First-principles data

MACE-MPA-0 (machine-learned potential) predicts that SnS₂O₆ (space group Pa3̄) has an atomic volume of 16 Å³ per atom. DFT-PBE predicts that Ba₃CrN₃ (space group P6₃/m) (at p = 5 GPa) has an atomic volume of 21 Å³ per atom. DFT (r2SCAN) gives CuO (space group P42/mmc) an atomic volume of 11 Å³ per atom. As measured, CuO (C2/c) has a volume of 10.13 Å³/atom (diffraction). GFN1-xTB (tight binding) gives TiPtSe₄ (space group P3̄m1) ((0001) plane strained biaxially by -1%) (remark: doubtful: it relaxed to a cell whose proportions differ from the given one's by over 8%) a density of states within about 0.2 eV of the Fermi energy of 0.822 states/eV per atom, a strain energy of 1.160 meV atom⁻¹ and a mean in-plane stress (negative in compression) of -1.096 GPa. DFT (r2SCAN) predicts that V₂O₅ (space group I4/mmm) has a mass density of 2.845 g/cc, a ⟨d_NN⟩ of 1.775 Å, a cell length a of 4.933 Å, a lattice constant c of 8.725 Å and an average distance from the V site to its 5 nearest neighbors of 1.787 Å. Experiment gives V2O5 (orthorhombic, Pmmn) a density of 3.35 g/cm³ (theoretical density). DFT (r2SCAN) predicts that Hf₅ZrCN₅ (space group Cm) has a shortest bond length from Hf to its first coordination sphere of 2.232 Å and a longest Hf bond length in the first coordination shell of 2.316 Å. MACE-MPA-0 (machine-learned potential) predicts that LiAg₂Al (space group P4/mmm) ((001) plane strained biaxially by +0.5%) has a frequency of the lowest Γ-point optical mode (negative values denote imaginary frequencies) of 78.22 cm^-1. HSE06@PBE gives HfGe₂SiO₈ (space group P3) ((0001) biaxial strain, ε_∥ = +2.4%, ε_⊥ = 0) a theoretical E_g^dir of 5.216 eV. DFT (r2SCAN) gives ThCo₂Sn₂ (space group P4/nmm) (AFM, alternating (110) planes) a net spin moment of 0.1 μB/atom. DFT-PBEsol predicts that GaSb (space group Pa3̄) has an atomic volume of 26 Å³ per atom. rSCAN predicts that TaNb3N4 (space group P-6m2) (+1% biaxial strain in the (10-10) plane) has a density of states within about 0.2 eV of the Fermi energy of 0.172 states/eV per atom. DFT-PBEsol predicts that InMnO₃ (space group P6₃/mmc) (remark: not the ground state) has a density of states within about 0.2 eV of the Fermi energy of 0.162 states/eV per atom, a spin polarization ratio near the Fermi energy of -17.40 % and a maximum local spin moment of 3.336 Bohr magnetons. Experimentally, InMnO3 (P63cm) has an ordered moment of 3.25 μB (for Mn, at 1.5 K, by neutron diffraction, on a powder). DFT (r2SCAN) predicts that half-Heusler NiMnSb (space group F4̄3m) has a density of states within about 0.2 eV of the Fermi energy of 0.243 states/eV per atom, a Fermi velocity averaged over the Fermi surface of 8.499 10⁵ m/s, a spin polarization ratio near the Fermi energy of 75.96 % and a maximum local spin moment of 3.792 Bohr magnetons. Measurements on NiMnSb (F-43m) find an ordered moment of 3.85 μB (for Mn, XMCD sum rules). WC gives Al₅P₂As₃ (space group Imm2) (at the lattice parameters of Ga₅P₂As₃) (remark: doubtful) an electron effective mass m* of 0.33 m_e. rigid-ion Morse (force field) predicts that Fe₃AlO₆ (space group R3) (uniaxial strain ∥ [0001]: -1.6%) has a strain energy of 2.113 meV atom⁻¹ and a uniaxial normal stress (compression negative) of -4.588 GPa. DFT-PBE predicts that CoCd₈In₃ (space group P6₃mc) has a net spin moment of 0.0 μB/atom. MACE-MPA-0 (machine-learned potential) predicts that SrCaRu₂O₆ (space group I4̄2m) ((100) plane strained biaxially by -1.5%) has a strain energy of 3.600 meV atom⁻¹ and a mean in-plane stress (negative in compression) of -3.194 GPa. MS2 gives rhombohedral perovskite RbGeI₃ (remark: doubtful: it includes the strain energy of another functional's geometry) an enthalpy of formation of -0.9 eV/atom. PET-OMat-S (machine-learned potential) predicts that Na₂Al₂SiAs (space group P4mm) (remark: without LO-TO splitting) has a top zone-centre optical mode of 327 cm^-1. DFT (r2SCAN) gives Ba2Ni2VF12 (space group P-1) a maximum local spin moment of 1.750 Bohr magnetons. WC predicts that Hg₆SeSTe₄ (space group C222) has a theoretical electronic band gap of 0.0 eV. rev-vdW-DF2 predicts that CaTiO₃ (space group R3̄) (remark: doubtful) has a harmonic mean of the directional hole effective masses of 2.132 m_e. DFT-PBEsol gives Ti2TaVC4 (space group C2/m) (-4.5% biaxial strain in the (001) plane) an atomic volume of 9 Å³ per atom. DFT-PBEsol predicts that β-Ge₃N₄ has a theoretical electronic band gap of 1.7 eV. GFN1-xTB (tight binding) gives WMoS2Se2 (space group P-6m2) (+3% biaxial strain in the (0001) plane, other dimensions held) (remark: doubtful: it relaxed to a cell whose proportions differ from the given one's by over 8%) a strain energy of 19.07 meV atom⁻¹ and a mean in-plane stress (negative in compression) of 5.307 GPa. EAM (force field) predicts that FePd6Au (space group P4/mmm) (+0.5% biaxial strain in the (110) plane) has an atomic volume of 15 Å³ per atom. PBE+D3(BJ) predicts that W2MoReS8 (space group Pmm2) has a density of states within about 0.4 eV of the Fermi energy of 0.231 states/eV per atom, a Hill shear modulus of 43.82 GPa and a VRH Young's modulus of 105.2 GPa. DFT (LDA) gives CsRbPdBr₅Cl (space group Imm2) (remark: doubtful) a harmonic mean of the directional hole effective masses of 1.120 m_e. DFT-PBE predicts that GeSi₂O₆ (space group C2) ((100) plane strained biaxially by +1.5%) has a strain energy of 1.452 meV atom⁻¹ and a mean in-plane stress (negative in compression) of 1.330 GPa. HSEsol predicts that a sheet of Pd2SeTe (on the lattice of Mn2SeTe) (remark: doubtful: this k-mesh is coarse for a metal) has an electron work function of 5.1 eV. PBE+D3(BJ) predicts that CuGaO₂ (space group I4mm) (at p = 12 GPa) has an atomic volume of 11 Å³ per atom. In the lab, CuGaO2 (R-3m) at ambient pressure shows a volume of 11.32 Å³/atom (diffraction). DFT (LDA) gives CoNiIn2 (space group P4/mmm) an enthalpy of formation of 0.0 eV/atom.